{"compound": "cubic perovskite SrVO3", "system": "AFM stacking of FM (001) layers", "experimental value": "SrVO3 (Pm-3m): volume = 11.35 Å³/atom (diffraction)", "method": "DFT (PBE)", "volume per atom [Å^3/atom]": 11.5}
{"compound": "orthorhombic TiMo", "space_group": "#65", "system": "under uniaxial strain of -2.4% in the [010] direction", "method": "DFT (PBE)", "volume per atom [Å^3/atom]": 15.9}
{"compound": "tetragonal Ba2Mn2Sb3Bi", "space_group": "#107", "system": "ε_biax = +1.5% in the (001) plane", "method": "PET-OMat-S (machine-learned potential)", "strain energy per atom [meV/atom]": 1.950, "average in-plane stress (tensile positive) [GPa]": 0.601}
{"compound": "tetragonal ordered Sr0.5Ca0.5PbSe3", "space_group": "#121", "method": "DFT (PBEsol)", "volume per atom [Å^3/atom]": 30.2}
{"compound": "TlPbI3", "space_group": "Pm-3m", "method": "DFT (PBE)", "remark": "doubtful", "direction-averaged optical dielectric constant": 5.998, "directionally averaged long-wavelength refractive index": 2.449}
{"compound": "rhombohedral BiFeO3", "system": "under uniaxial strain of -1.6% in the [0001] direction", "experimental value": "unstrained BiFeO3 (R3c): volume = 12.48 Å³/atom (diffraction)", "method": "PET-OMat-S (machine-learned potential)", "remark": "not the ground state", "volume per atom [Å^3/atom]": 12.8}
{"compound": "TiSSe", "system": "two-dimensional crystal, same cell size and shape as ZrSSe", "method": "HSE06 hybrid DFT", "electron affinity (EA) [eV]": 5.29}
{"compound": "Sr2HfTiO6", "space_group": "Amm2", "system": "started as Amm2", "method": "DFT-LDA", "electron effective mass m* [m_e]": 2.59}
{"compound": "hexagonal AuAg2Bi", "space_group": "#187", "method": "DFT (PBE)", "mean density of states in a window of roughly ±0.2 eV centred on E_F [states/eV per atom]": 0.339}
{"compound": "ScBiSe2Te", "system": "two-dimensional crystal", "method": "HSEsol", "remark": "doubtful", "ionization potential [eV]": 5.26}
{"compound": "orthorhombic ordered In0.2Ga0.4Al0.4P", "space_group": "#44", "system": "ε_biax = -3.6% in the (010) plane, all other strains zero", "method": "GFN1-xTB (tight binding)", "strain energy per atom [meV/atom]": 33.91, "average in-plane stress (tensile positive) [GPa]": -7.219}
{"compound": "hexagonal AcN", "space_group": "#186", "method": "r2SCAN meta-GGA", "VRH shear modulus G [GPa]": 17.95, "Hill-averaged Young's modulus [GPa]": 50.11, "C11 [GPa]": 110.1, "C12 [GPa]": 84.34, "C13 [GPa]": 69.85}
{"compound": "YSc2Ga2N5", "space_group": "Imm2", "method": "AM05", "remark": "doubtful: it includes the strain energy of another functional's geometry", "formation energy per atom [eV/atom]": -1.25}
{"compound": "monoclinic SbFeO2F2", "space_group": "#15", "system": "ε_biax = +2% in the (100) plane", "experimental value": "unstrained SbFeO2F2 (C2/c): volume = 13.15 Å³/atom (293 K, diffraction)", "method": "r2SCAN meta-GGA", "volume per atom [Å^3/atom]": 13.6}
{"compound": "hexagonal LaRu3Si2", "space_group": "#191", "system": "under uniaxial strain of +3% in the [0001] direction", "experimental value": "unstrained LaRu3Si2 (phase not stated): band gap = 0 eV (a metal, no gap)", "method": "r²SCAN+SOC", "remark": "doubtful: it relaxed to a cell whose proportions differ from the given one's by over 8%", "calculated bandgap [eV]": 0.00}
{"compound": "Ni", "space_group": "Fm-3m", "system": "-1.5% biaxial strain in the (111) plane", "experimental value": "unstrained Ni (Fm-3m): volume = 10.94 Å³/atom (293 K, diffraction)", "method": "MEAM (force field)", "volume per atom [Å^3/atom]": 10.7}
{"compound": "wurtzite InAs", "space_group": "#186", "system": "ε_biax = -4.5% in the (0001) plane, all other strains zero", "experimental value": "InAs (P63mc): highest zone-centre phonon = 217.2 cm⁻¹ (nanostructure, 78 K, Raman scattering)", "method": "GFN1-xTB (tight binding)", "remark": "without LO-TO splitting", "highest phonon wavenumber at q = 0 (without LO–TO splitting) [1/cm]": 278}
{"compound": "CdZnTiSe4", "space_group": "I-4", "system": "+3% biaxial strain in the (001) plane", "method": "DFT (PBEsol)", "hole effective mass m_h* harmonically averaged over directions [m_e]": 1.200, "strain energy per atom [meV/atom]": 6.564, "average in-plane stress (tensile positive) [GPa]": 1.440}
{"compound": "ordered W0.5Mo0.5O3", "system": "two-dimensional crystal, uniaxially strained by -2.4% along a shortest lattice vector", "method": "DFT (PBEsol)", "remark": "doubtful", "electron affinity (EA) [eV]": 6.81}
{"compound": "α-SnO", "system": "ε_biax = -1% in the (001) plane", "experimental value": "unstrained SnO (P4/nmm): volume = 17.48 Å³/atom (diffraction)", "method": "r²SCAN+D3(BJ)", "volume per atom [Å^3/atom]": 17.0}
{"compound": "Zn6S4TeSe", "space_group": "R3", "method": "HSE06@PBE", "calculated direct band gap [eV]": 2.510}
{"compound": "tetragonal ordered Hf0.5Zr0.5O2", "space_group": "#115", "method": "r2SCAN meta-GGA", "electron effective mass m* [m_e]": 0.84}
{"compound": "osbornite (TiN)", "experimental value": "volume = 9.51 Å³/atom (diffraction)", "method": "DFT (PBEsol)", "volume per atom [Å^3/atom]": 9.3}
{"compound": "chalcopyrite MgSiN2", "system": "under uniaxial strain of +3% in the [110] direction", "experimental value": "unstrained MgSiN2 (wurtzite-derived orthorhombic, Pna21): highest zone-centre phonon = 1026 cm⁻¹ (powder, Raman)", "method": "DFT (PBEsol)", "remark": "without LO-TO splitting", "highest phonon wavenumber at q = 0 (without LO–TO splitting) [1/cm]": 860}
{"compound": "orthorhombic WTi3O8", "space_group": "#21", "system": "ε_biax = +1.5% in the (010) plane", "method": "DFT (PBEsol)", "volume per atom [Å^3/atom]": 11.7}
{"compound": "Ag", "space_group": "Fm-3m", "system": "+2% uniaxial strain along [001], other dimensions held", "method": "SCC-DFTB (tight binding)", "mean density of states in a window of roughly ±0.2 eV centred on E_F [states/eV per atom]": 0.343, "average Fermi velocity [10⁵ m/s]": 11.56, "strain energy per atom [meV/atom]": 2.601, "uniaxial stress (+ tensile, − compressive) [GPa]": 2.186}
{"compound": "hexagonal V4Mn3Fe5", "space_group": "#194", "method": "DFT (PBE)", "largest single-site spin moment (m_max) [μB]": 1.060}
{"compound": "Sr2ZrRuO6", "space_group": "Pmna", "method": "DFT (PBE)", "remark": "doubtful", "spin polarization P close to the Fermi level [%]": -64.23, "largest single-site spin moment (m_max) [μB]": 1.113}
{"compound": "hexagonal LaPd2Ga3", "space_group": "#191", "method": "DFT (PBEsol)", "mean density of states in a window of roughly ±0.2 eV centred on E_F [states/eV per atom]": 0.405}
{"compound": "orthorhombic ordered Ta0.75Nb0.25C", "space_group": "#47", "method": "vdW-DF-cx", "volume per atom [Å^3/atom]": 11.1}
{"compound": "1T-NbTe2", "space_group": "#164", "system": "applied [1-100]–[0001] shear of +3.38%", "method": "r2SCAN meta-GGA", "mean density of states in a window of roughly ±0.2 eV centred on E_F [states/eV per atom]": 0.606, "average Fermi velocity [10⁵ m/s]": 4.864}
{"compound": "monoclinic SnSi2S6", "space_group": "#5", "method": "DFT (PBE)", "volume per atom [Å^3/atom]": 24.5}